YLaInSn (F-43m)
functional: HSE
computed energy gap: 0.00 eV

SrMg<sub>2</sub>PAs (P3m1), fixed CaMg<sub>2</sub>PAs cell
functional: WC
computed energy gap: 1.09 eV

high-pressure delta-V<sub>2</sub>O<sub>5</sub>, [001], [010] shear strain component = +3%
functional: GW (G0W0 from HSE06)
computed energy gap: 2.83 eV
experiment: unstrained V2O5 (Pmmn): band gap 2.34 eV

BaZnOS (P3m1)
functional: evGW@r2SCAN
computed energy gap: 4.09 eV
experiment: BaZnOS (Cmcm): optical gap 3.9 eV (give or take 0.3, at an unstated temperature, by diffuse-reflectance spectroscopy)